We ran r2SCAN on SrIn2Ga2 in I4/mmm and found that its calculated band-gap energy is 0.00 eV.
When wurtsalt N2ZnZr is calculated with r²SCAN+D4, the density ρ is 6.29 g/cm³ and the E_compound − E_competing phases is -54 meV/atom.
When ReSe6Ta2 in #8 is calculated with PBE, the E_f is -0.71 eV per atom.
We ran HSE06 on HNbS2 in #194 and found that its calculated minimum direct band gap is 2.74 eV.
We ran r²SCAN with independent particles and HSE06's gap, at 589 nm on PaBO4 in I41/amd and found that its 589 nm refractive index is 2.19.
We ran r²SCAN, harmonic on fluoroperovskite caesium calcium fluoride and found that its lowest optical phonon frequency ω_opt(Γ) in r2SCAN (< 0 if imaginary) is 95 cm⁻¹, its r2SCAN wavenumber of the highest optical mode at Γ excluding the non-analytical term is 370 cm⁻¹, its lowest wavenumber of the cell-doubling phonons calculated with r2SCAN (negative if imaginary) is 60 cm⁻¹, its r2SCAN most negative phonon frequency (0 if no imaginary modes) is 0 cm⁻¹, its r²SCAN maximum phonon frequency ω_max is 454 cm⁻¹ and its ⟨ωph⟩ (r2SCAN) is 191 cm⁻¹.
When MgZn2-type Au2K is calculated with r2SCAN, the total magnetic moment per atom is 0.00 μB/atom.
When AuKS2 in #12 (gap: HSE06, wavelength: 589, thickness: 500) is calculated with HSE06 (with r²SCAN's spin-orbit coupling added), the calculated band gap with SOC is 1.53 eV and the calculated Eg^dir − Eg (with SOC) is 0.70 eV.
When BaSe4SnTl2 in #121 is calculated with HSE06, the calculated minimum direct band gap is 1.65 eV.
We ran PBEsol on LiPtAuIn4 in P4/mmm and found that its line resistivity at 8 nm linewidth and 300 K (square cross-section) is 24.0 μΩ cm.
When monoclinic strontium monoaluminate (start: r²SCAN) is calculated with GW (G₀W₀@r²SCAN), the calculated band-gap energy is 7.32 eV. In experiments on it, the band gap is 6.5 eV.
When BaSr2 in Immm is calculated with PBEsol with the coupling to phonons, the Sommerfeld coefficient is 5.53 mJ/(mol K²).
We ran r2SCAN on AlCu2Mg in #225 and found that its fraction of incident solar radiation absorbed by a flat surface is 29 %, its −ε1/ε2 at 250 nm is 1.02, its power reflection coefficient at 250 nm is 60 %, its light transmittance τv of a layer of thickness 10 nm under daylight illumination is 11 %, its reflectance difference between polarizations at 250 nm is 0 points and its ωp,mid/ωp,max (principal values) is 1.
When I2LaLi in #164 is calculated with r²SCAN+rVV10, the density ρ is 5.66 g/cm³, the E_compound − E_competing phases is 40 meV/atom, the cohesive energy of the solid is 3.48 eV per atom and the density of states at the Fermi energy is 0.30 per eV per atom.
When CaN2Ti in #129 is calculated with r2SCAN, the E_f is -1.65 eV per atom.
When Ca2NiCu3Si4 in P-4m2 is calculated with r2SCAN, the calculated band-gap energy is 0.00 eV.